Calculated properties

Calculations on KCu3S2 (P-3m1, No. 164) with DFT (r2SCAN) yield a volume of 23.3 Å³/atom. Measurements on KCu3S2 (C2/m) find a volume of 18.23 Å³/atom (diffraction).
Calculations on Cu3Au-type Mn3Sb with DFT (r2SCAN) yield a volume of 16.3 Å³/atom.
With r²SCAN+rVV10, we obtain for Zn2AsBr (Pbam, No. 55) a volume of 24.0 Å³/atom.
Calculations on InMo2O4 (P-6m2, No. 187) with DFT (r2SCAN) yield a volume of 15.6 Å³/atom.
With DFT (r2SCAN), we obtain for CaTa2O4 (Pmm2) a volume of 12.4 Å³/atom.
With hybrid DFT (HSE06), we obtain for Sc2MoO6 (P42/mnm) a volume of 11.6 Å³/atom.
Calculations on K3Na(TeO3)2 (P-3) with r²SCAN+rVV10 yield a volume of 18.3 Å³/atom.
Calculations on Mg2WPt9 (P4/mmm, No. 123) with DFT (r2SCAN) yield a volume of 15.2 Å³/atom.